rVV10 run on PtS₅Sn₃Te₃ (space group No. 8), In_Sn defect (site 1 of 3), 1-in-6 replacement finished: cell length a = 25.05 Å, b lattice parameter = 3.821 Å, unit-cell parameter c = 6.733 Å, average distance from the dopant site to its 6 nearest neighbors = 2.833 Å, relative change in volume per atom = -0.250 %
PBEsol run on ordered LaAs₀.₅Sb₀.₅, (110)-cut slab, parent-cubic {100} orientation, with a thickness of about 9 Å finished: cell length a = 6.290 Å, b lattice parameter = 6.293 Å, mean nearest-neighbour distance = 3.067 Å, distance between the outermost atomic planes = 6.525 Å
PBEsol run on Rb2MgHF3, (100) film, about 10 Å thick ({100} on the underlying tetragonal axes) finished: cell length a = 4.071 Å, b lattice parameter = 13.77 Å, distance between the outermost atomic planes = 8.210 Å
r2SCAN run on KH4F5 (space group C2/c), Tl substituting for K, 1 in 4 finished: cell length a = 8.844 Å, b lattice parameter = 12.93 Å, unit-cell parameter c = 6.249 Å, average distance from the dopant site to its 8 nearest neighbors = 2.864 Å, relative change in volume per atom = 1.717 %
r2SCAN run on HfGe (space group Fm-3m) finished: cell length a = 5.417 Å
r2SCAN run on CsIn₃ (space group No. 22), Sn_In defect (6-fold site), 1-in-18 replacement finished: cell length a = 10.16 Å, b lattice parameter = 10.13 Å, unit-cell parameter c = 16.89 Å, average distance from the dopant site to its 6 nearest neighbors = 3.114 Å, relative change in volume per atom = 1.216 %
HSE06 run on δ′-O₃SiSr, Ga_Si defect (site 1 of 2), 1-in-8 replacement finished: cell length a = 7.524 Å, b lattice parameter = 6.101 Å, unit-cell parameter c = 13.62 Å, average distance from the dopant site to its 4 nearest neighbors = 1.840 Å, relative change in volume per atom = 1.504 %
r2SCAN run on TaB (space group Cmcm) finished: cell length a = 3.282 Å, b lattice parameter = 8.693 Å, unit-cell parameter c = 3.156 Å, D_calc = 14.14 g/cm^3, mean nearest-neighbour distance = 2.143 Å, smallest interatomic separation = 1.892 Å [observed: a = 3.279, b = 8.67, c = 3.155 Å (polycrystal, X-ray diffraction, on the paper's own axes), density 14 g/cm³ (ceramic, listed as bulk density)]
PBEsol run on MnSb₂Te₄ (space group No. 2), Cr_Mn defect (site 2 of 2), 1-in-4 replacement (remark: not the ground state) finished: cell length a = 4.201 Å, b lattice parameter = 7.196 Å, unit-cell parameter c = 14.35 Å, average distance from the dopant site to its 6 nearest neighbors = 2.786 Å, relative change in volume per atom = -0.718 %
PBEsol run on FeGa4Al (space group I4/mcm) finished: cell length a = 6.211 Å, unit-cell parameter c = 9.492 Å
r2SCAN run on Cd₃Hg₃Se₂Te₄ (space group No. 1) finished: cell length a = 4.466 Å, b lattice parameter = 7.752 Å, unit-cell parameter c = 11.11 Å
PBEsol run on AuSn2Sb (space group R3m) finished: cell length a = 4.143 Å, unit-cell parameter c = 20.70 Å
r2SCAN run on Fe₄InTi (space group No. 216), W_Ti defect, 1-in-4 replacement (remark: doubtful) finished: cell length a = 6.901 Å, average distance from the dopant site to its 16 nearest neighbors = 2.883 Å, relative change in volume per atom = -0.479 %
r2SCAN run on CaAg3Ga2 (space group P6/mmm) finished: cell length a = 5.646 Å, unit-cell parameter c = 4.311 Å
r2SCAN run on SrAg2Al2 (space group Cmme), Cd substituting for Al (4-fold site), 1 in 12 finished: cell length a = 6.319 Å, b lattice parameter = 6.447 Å, unit-cell parameter c = 10.91 Å, average distance from the dopant site to its 4 nearest neighbors = 2.788 Å, relative change in volume per atom = 1.117 %
r2SCAN run on Cd₂S₅SeZn₄ (space group No. 6) finished: cell length a = 6.895 Å, b lattice parameter = 3.940 Å, unit-cell parameter c = 9.658 Å
r2SCAN run on AuRh₂Y₄ (space group No. 166) finished: cell length a = 4.876 Å, unit-cell parameter c = 23.86 Å, D_calc = 7.691 g/cm^3, mean nearest-neighbour distance = 2.948 Å, smallest interatomic separation = 2.928 Å
HSE06 run on B₄Fe₃LaO₁₂ (space group No. 155), S_O defect (site 3 of 3), with 4.17% sulfur (remark: not the ground state) finished: cell length a = 9.624 Å, unit-cell parameter c = 7.807 Å, mean dopant–nearest-neighbour distance = 1.788 Å, relative change in volume per atom = 2.865 %
r2SCAN run on In₆NPSb₄ (space group No. 25) finished: cell length a = 4.365 Å, b lattice parameter = 13.24 Å, unit-cell parameter c = 6.117 Å
r2SCAN run on OSiTi₃ (space group No. 63), Ge_Si defect, 1-in-6 replacement finished: cell length a = 3.156 Å, b lattice parameter = 10.36 Å, unit-cell parameter c = 7.964 Å, average distance from the dopant site to its 8 nearest neighbors = 2.599 Å, relative change in volume per atom = 0.469 %
r2SCAN run on In₅Sc₃ (space group No. 65) finished: cell length a = 8.896 Å, b lattice parameter = 8.982 Å, unit-cell parameter c = 4.509 Å
r2SCAN run on ScFe2Pt9 (space group P4/mmm), Co substituting for Pt (site 4 of 4), 5.56% Co (remark: not the ground state) finished: cell length a = 3.908 Å, unit-cell parameter c = 11.73 Å, average distance from the dopant site to its 12 nearest neighbors = 2.745 Å, relative change in volume per atom = -0.927 %
r2SCAN run on AlAs₂In₃Sb₂ (space group No. 160), Ge_In defect (next to 1 As and 3 Sb), 1-in-12 replacement finished: cell length a = 4.400 Å, unit-cell parameter c = 43.19 Å, average distance from the dopant site to its 4 nearest neighbors = 2.639 Å, relative change in volume per atom = -0.500 %
r2SCAN run on AgIn₂Ni₂ (space group No. 156) finished: cell length a = 4.304 Å, unit-cell parameter c = 5.277 Å, D_calc = 8.922 g/cm^3, mean nearest-neighbour distance = 2.578 Å, smallest interatomic separation = 2.529 Å
r2SCAN run on VMo4Si10 (space group I4/mmm), Sb substituting for Si (site 5 of 5), 10% Sb finished: cell length a = 3.229 Å, unit-cell parameter c = 39.91 Å, average distance from the dopant site to its 10 nearest neighbors = 2.836 Å, relative change in volume per atom = 5.038 %
r2SCAN run on GeNi₇ (space group No. 225), Al_Ge defect, 1-in-4 replacement finished: cell length a = 7.019 Å, average distance from the dopant site to its 12 nearest neighbors = 2.477 Å, relative change in volume per atom = -0.103 %
r2SCAN run on CoPt3 (space group Pm-3m), Ni substituting for Pt, 1 in 24 finished: cell length a = 3.858 Å, average distance from the dopant site to its 12 nearest neighbors = 2.690 Å, relative change in volume per atom = -0.884 %
r2SCAN run on AgHgRbTe₂ (space group No. 12) finished: cell length a = 14.48 Å, b lattice parameter = 4.678 Å, unit-cell parameter c = 10.77 Å, D_calc = 6.021 g/cm^3, mean nearest-neighbour distance = 2.954 Å, lattice parameter β (conventional cell) = 101.0 degrees
r2SCAN run on In₂NbSe₆Ta₂ (space group No. 155) finished: cell length a = 6.055 Å, unit-cell parameter c = 24.87 Å, D_calc = 7.307 g/cm^3, mean nearest-neighbour distance = 2.710 Å, smallest interatomic separation = 2.598 Å
PBEsol run on L12 Fe3Pt (space group Pm-3m), Cr substituting for Fe, 1 in 24 (remark: doubtful) finished: cell length a = 3.667 Å, average distance from the dopant site to its 12 nearest neighbors = 2.570 Å, relative change in volume per atom = -0.487 %
r2SCAN run on orthorhombic PdSe₂, Zr_Pd defect, 1-in-8 replacement finished: cell length a = 6.281 Å, b lattice parameter = 6.282 Å, unit-cell parameter c = 6.278 Å, average distance from the dopant site to its 6 nearest neighbors = 2.700 Å, relative change in volume per atom = 2.141 %
r2SCAN run on D024 Pd₃Ti, Mo_Ti defect (site 2 of 2), 1-in-12 replacement finished: cell length a = 5.502 Å, unit-cell parameter c = 9.018 Å, average distance from the dopant site to its 12 nearest neighbors = 2.750 Å, relative change in volume per atom = 0.153 %